Calculated properties

crystal, symmetry, system, functional, remark, volume [Å³/atom], measured
Ca2CoZnO6, No. 12, -, PET-OMat-S (machine-learned potential), -, 11.2, -
AcMnTeO6, No. 162, -, PBEsol, not the ground state, 14.2, -
Pd3Al7, No. 229, -, SevenNet-l3i5 (machine-learned potential), -, 17.1, -
BaSrO4, C2/m, at 4 GPa, PBEsol+D3(BJ), -, 14.2, -
Cu3InSe6, No. 65, -, PBEsol, -, 20.9, -
Cd3ZnS2Te2, No. 160, "biaxial ε_∥ = -0.5%, (0001) plane", HSE06, -, 28.5, -
ZrNbCAs, No. 164, "biaxial ε_∥ = +1.2%, (10-10) plane", PBEsol, -, 15.1, -
Na2Au2SeS5, C2, -, OFR2, -, 23.1, -
YbBr2, Pnnm, -, r²SCAN+D4, -, 31.1, volume = 33.46 Å³/atom (diffraction)
Ag3Ni3Al, No. 160, -, EAM (force field), -, 14.8, -
Ta8Pb, No. 139, -, r2SCAN, -, 18.7, -
Ti4AuIn3, No. 123, -, PBEsol, -, 17.9, -
PrIrSi, No. 129, -, PET-OMat-S (machine-learned potential), -, 21.0, -
C14H8CuP6O2, No. 2, under 3 GPa pressure, r²SCAN+D3(BJ), -, 11.1, -
IrCoAl2, No. 123, "biaxial ε_∥ = +1%, (001) plane", PET-OMat-S (machine-learned potential), -, 12.8, -
CuNiO2, No. 12, FM configuration, SOGGA, -, 9.2, -
Mg2Zn2CdSe4Te, No. 8, "Cm ordering, 47% unlike pairs", PBEsol, -, 26.2, -
Ca3Cd2As4, No. 12, -, PBEsol, -, 23.3, -
Hf3Zr3PtSb2, P-62m, +1% biaxial strain in the (0001) plane, PET-OMat-S (machine-learned potential), -, 21.9, -
Ta3Co5, Cmmm, -2.4% uniaxial strain along [010], PET-OMat-S (machine-learned potential), -, 13.1, -
Ru2Co3Si10, No. 166, under 2.5 GPa pressure, PET-OMat-S (machine-learned potential), -, 13.6, -
Ba2MnS3, No. 62, -, PBEsol, not the ground state, 26.0, "volume = 27.66 Å³/atom (293 K, diffraction)"
K2TiBr6, I4/m, -, HSE06, -, 32.7, -
CrGa, No. 221, -1.6% [111] uniaxial strain, PBEsol, -, 13.6, unstrained CrGa (R-3m): volume = 13.78 Å³/atom (diffraction)